First-principles data

| crystal | space group | case | functional | theoretical band gap [eV] | experiment |
|---|---|---|---|---|---|
| (1 0 0) ordered InAs0.5Sb0.5 surface | C2/m, monoclinic | 13.5 Å film | r²SCAN | 0.00 | InAs0.5Sb0.5 (alloy, zinc blende, F-43m): band gap 0.11 eV (film, 5 K, magneto-infrared transmission) |
| (1 0 0) MnFe2Ni3 surface | P4/nmm, tetragonal | 3.5 Å film | HSE | 0.00 | - |
| ZrSnTe4 | P2/m, monoclinic | - | r2SCAN+D3(BJ)-ATM | 0.00 | - |
| MnCo2Bi3S6 | C2/m, monoclinic | - | HISS | 0.00 | - |